Calculated properties

## Li4Co3Sn3Sb2O16 (space group Cm)
r2SCAN+U+rVV10 results
compression modulus: 133 GPa

## Zr2PTe (space group R3m)
r²SCAN results
compression modulus: 108 GPa

## CdZnSb2 (space group P212121)
r2SCAN+rVV10 results
compression modulus: 52 GPa

## Fe2Rh5Ge (space group Pbam)
r²SCAN results
compression modulus: 226 GPa

## Zn4SeS3 (space group Pmm2)
r2SCAN+rVV10 results
compression modulus: 78 GPa

## Y4Au3Ge (space group Pmm2)
r²SCAN results
compression modulus: 88 GPa

## Ca2BiMnO6 (space group P21/c)
r²SCAN results
compression modulus: 149 GPa

## ZrCu4Al2 (space group I4/mmm)
r²SCAN results
compression modulus: 145 GPa

## LuGaO3 (space group P63cm)
r2SCAN+rVV10 results
compression modulus: 189 GPa

## Al2WO6 (space group P42/mnm)
r²SCAN results
compression modulus: 241 GPa

## Tl2TiO3 (space group Pnma)
r²SCAN results
compression modulus: 26 GPa

## ReAl12 (space group Im-3)
r²SCAN results
compression modulus: 105 GPa

## 4H-BaSrMn2O6
r2SCAN+U results
compression modulus: 134 GPa

## MnCo (space group Pm-3m)
r²SCAN results
compression modulus: 206 GPa

## Th2Hg3Sn3 (space group Pmmm)
r²SCAN results
compression modulus: 76 GPa

## MgZn2 (space group I41/amd)
r²SCAN results
compression modulus: 64 GPa
experimental value: MgZn2 (P63/mmc): bulk modulus 60.2 GPa (single crystal, Hill average of measured single-crystal elastic constants)